When hexagonal Ho3Hf2B10 (space group P6/mmm) is calculated with DFT (PBE), the cell volume per atom is 11.1 Å³/atom. We ran DFT (PBE) on tetragonal sodium cuprate(III) (space group P4/mmm) and found that its net magnetic moment μ is 0.18 Bohr magnetons per atom. When orthorhombic Al(SO4)F (space group Pna21) is calculated with HSE06 hybrid DFT, the high-frequency dielectric constant is 2.27, the lowest zone-centre optical mode frequency is 65 cm^-1 and the highest optical phonon frequency for q → 0 including the nonanalytic term is 1360 cm^-1. When monoclinic RbMnS2 (space group C2/c) is calculated with r2SCAN meta-GGA, the computed minimum vertical gap between the valence and conduction bands is 0.73 eV. When tetragonal CuFe2AuTe4 (space group I-42m) is calculated with r2SCAN meta-GGA, the cell volume per atom is 26.8 Å³/atom. When tetragonal elemental tin (space group P43212) is calculated with DFT (PBE), the cell volume per atom is 31.5 Å³/atom. In experiments on Sn (I41/amd), the volume is 27.06 Å³/atom (298 K, diffraction). We ran HSE06 hybrid DFT on tetragonal potassium trifluorochromate(II) (space group I4/mcm) and found that its computed band gap is 3.46 eV. When orthorhombic hafnium(II) hydride (space group Pnma) is calculated with r2SCAN meta-GGA, the net magnetic moment μ is 0.00 Bohr magnetons per atom. When rhombohedral disodium hexachloropalladate (space group R-3) is calculated with r2SCAN meta-GGA, the computed band gap is 1.88 eV. We ran r2SCAN meta-GGA on Sc4Rh7Si6 (space group Im-3m) and found that its ρ is 6.93 g/cm^3, its decomposition energy (negative if stable) is -9 meV per atom, its cohesive energy is 5.95 eV atom⁻¹ and its DOS(EF) is 0.47 per eV per atom. When orthorhombic RbLiLu2O4 (space group Amm2) is calculated with r²SCANh, the formation energy per atom is -3.02 eV atom⁻¹. When cubic ScBe4Al (space group F-43m) is calculated with r2SCAN meta-GGA, the formation energy per atom is -0.03 eV atom⁻¹. We ran r²SCAN+rVV10 on rhombohedral K3GaF4 (space group R3m) and found that its formation energy per atom is -2.69 eV atom⁻¹. We ran r2SCAN meta-GGA on cubic TiMo (space group Fd-3m) and found that its maximum local moment m_max is 0.80 μ_B, its Js is 0.37 T, its abs(P(EF)) is 27 % and its lowest energy among non-FM spin configurations, referenced to FM is 11.6 meV per magnetic atom. When HgTcO4 (space group R-3) is calculated with r2SCAN meta-GGA, the net magnetic moment μ is 0.00 Bohr magnetons per atom. When tetragonal RbK4NaO3 (space group P4/nmm) is calculated with PET-MAD, harmonic (on a structure that the potential relaxed and DFT didn't), the lowest Γ-point optical phonon frequency from a machine-learned potential (negative if imaginary) is 22 cm^-1, the highest zone-centre mode wavenumber from an ML force field neglecting LO/TO splitting is 355 cm^-1, the MLIP-predicted frequency of the softest cell-doubling mode (negative for an unstable mode) is -18 cm^-1, the largest imaginary phonon frequency from a machine-learning potential (given as negative, 0 if none) is -18 cm^-1 and the upper limit of the phonon spectrum predicted by an ML potential is 361 cm^-1. We ran r2SCAN meta-GGA on Mn4CSe2 (space group I4122) and found that its cell volume per atom is 18.3 Å³/atom. We ran DFT (PBEsol) on Sc2TcRu (space group Fm-3m) and found that its computed band gap is 0.00 eV. We ran DFT (PBE) on monoclinic NaGd3N2F4 (space group C2/m) and found that its maximum local moment m_max is 6.80 μ_B, its Js is 0.00 T and its lowest energy among non-FM spin configurations, referenced to FM is -4.8 meV per magnetic atom. When orthorhombic La2SnO2S3 (space group Pnma) is calculated with r2SCAN meta-GGA, the formation energy per atom is -2.37 eV atom⁻¹. We ran r²SCAN+U on tetragonal AlV2O4 (space group I41/amd) and found that its computed band gap is 0.00 eV. We ran DFT (PBE) on Ta4Cu3Al3Si2 (space group Amm2) and found that its formation energy per atom is -0.34 eV atom⁻¹. We ran r2SCAN meta-GGA on tetragonal FeRhIr (space group I4mm) and found that its net magnetic moment μ is 0.00 Bohr magnetons per atom. We ran r2SCAN meta-GGA on cubic Sr3EuO4 (space group Pm-3m) and found that its net magnetic moment μ is 0.88 Bohr magnetons per atom. We ran r2SCAN meta-GGA on NaBO2 (space group Pnma) and found that its cell volume per atom is 11.3 Å³/atom. In experiments on NaBO2 (R-3c), the volume is 11.08 Å³/atom (diffraction). We ran r²SCAN+U on tetragonal scheelite BiVO4 (space group I41/a) and found that its net magnetic moment μ is 0.00 Bohr magnetons per atom. When tetragonal MnScF6 (space group P4/m) is calculated with r²SCAN+U, the ρ is 3.02 g/cm^3 and the decomposition energy (negative if stable) is 42 meV per atom. We ran r2SCAN meta-GGA on tetragonal LiMn8Ge3 (space group I-4m2) and found that its ρ is 6.64 g/cm^3, its cohesive energy is 3.41 eV atom⁻¹ and its DOS(EF) is 0.44 per eV per atom. When orthorhombic Na2AuSb (space group Cmcm) is calculated with r2SCAN meta-GGA, the ρ is 5.90 g/cm^3, the decomposition energy (negative if stable) is -51 meV per atom and the cohesive energy is 2.58 eV atom⁻¹. When rhombohedral potassium antimony hexafluoride (space group R-3) is calculated with PBE0, the computed minimum vertical gap between the valence and conduction bands is 8.42 eV and the ρ is 3.49 g/cm^3. Experimentally, KSbF6 (cubic, Ia-3) has a density of 3.457 g/cm³. We ran r2SCAN meta-GGA on tetragonal Mg4ZnO5 (space group I4/m) (nonmagnetic calculation) and found that its formation energy per atom is -2.69 eV atom⁻¹. When BaFe2O4 (space group Ama2) is calculated with PBE+U, the ρ is 4.46 g/cm^3. Experimentally, BaFe2O4 (hexagonal, P63/mmc) has a density of 4.78 g/cm³ (298 K, X-ray).